DFT results

rhombohedral Ga<sub>9</sub>Cd<sub>4</sub>Ag<sub>5</sub>Te<sub>20</sub> in R3, No. 146 was studied in r²SCAN+rVV10, where its volume equals 30.6 Å³ per atom.
Within r²SCAN, AlB2-type ThSi<sub>2</sub> is found to have a shear modulus of 50.4 GPa and a Young's modulus of 132 GPa.
Within r²SCAN, monoclinic Al<sub>3</sub>Cs<sub>3</sub>OSe<sub>4</sub>S in P2<sub>1</sub>/c, No. 14 is found to have a lattice thermal conductivity along a at 300 K by the Boltzmann equation in r2SCAN of 0.25 W/(m K), a lattice thermal conductivity along b at 300 K by the Boltzmann equation in r2SCAN of 0.40 W/(m K), a lattice thermal conductivity along c at 300 K by the Boltzmann equation in r2SCAN of 0.56 W/(m K), a free path beyond which half of the heat is carried at 300 K by the Boltzmann equation in r2SCAN of 1.1 nm, a mean lattice thermal conductivity with one isotope of each element at 300 K by the Boltzmann equation in r2SCAN of 0.38 W/(m K) and a share of the heat-carrying phonons' scattering that is by four-phonon collisions at 300 K by the Boltzmann equation in r2SCAN of 18.0 %.
Within r²SCAN, trigonal TiYSbO<sub>6</sub> in P312, No. 149 is found to have a volume of 12.5 Å³ per atom.
Within HSE06, on the structure from r²SCAN+U, triclinic CrMg<sub>3</sub>Li<sub>6</sub>Ge<sub>2</sub>O<sub>12</sub> in P1, No. 1 is found to have an electronic permittivity of 2.85.
Within r²SCAN+rVV10, rhombohedral Bi<sub>5</sub>AgTe<sub>2</sub> in R3m, No. 160 is found to have a density of 8.53 g/cm³, an energy above competing phases of 50 meV/atom and a cohesive energy of 2.68 eV/atom.
orthorhombic NiTbSi<sub>2</sub> in Cmcm, No. 63 was studied in r²SCAN, where its phonon-limited resistivity at 300 K along the best direction equals 15.07 μΩ cm, its ratio of the highest to the lowest resistivity by direction equals 1.98, its phonon-limited resistivity at 77 K by Ziman's formula in r2SCAN equals 2.38 μΩ cm, its rise of the phonon-limited resistivity with temperature at 300 K in r2SCAN equals 0.385 % per K, its Drude lifetime of the electrons at 300 K in r2SCAN equals 11.4 fs and its plasma energy in r2SCAN equals 4.80 eV.
orthorhombic MoO<sub>2</sub>Cl<sub>2</sub> in Cmc2<sub>1</sub>, No. 36 was studied in r²SCAN, where its volume equals 21.8 Å³ per atom.
delta-LaB<sub>3</sub>O<sub>6</sub> was studied in r²SCAN, where its electronic permittivity by r2SCAN equals 3.51.
Within r²SCAN, NaCu2AsSe4 in I-42m is found to have a bulk modulus of 49 GPa.
In the lab, VYO4 (I41/amd) shows a thermal conductivity of 8.9 W/(m K) (in the basal plane, 295 K, quasi-one-dimensional flash method). wakefieldite (VYO<sub>4</sub>) (temperature: 300) was studied in Boltzmann equation in r²SCAN, where its mean lattice thermal conductivity at 300 K by the Boltzmann equation in r2SCAN equals 8.95 W/(m K), its lattice thermal conductivity in its worst direction at 300 K by the Boltzmann equation in r2SCAN equals 7.94 W/(m K), its ratio of the best direction's lattice thermal conductivity to the worst's at 300 K by the Boltzmann equation in r2SCAN equals 1.38, its mean width of the phonons, as a share of their frequency, at 300 K by the Boltzmann equation in r2SCAN equals 1.91 % and its share of the lattice thermal conductivity that is tunnelling between modes at 300 K by the Boltzmann equation in r2SCAN equals 5.12 %.
monoclinic AlCsSeS in P2<sub>1</sub>/c, No. 14 (temperature: 300) was studied in r²SCAN, where its lattice thermal conductivity along c at 300 K by the Boltzmann equation in r2SCAN equals 2.10 W/(m K).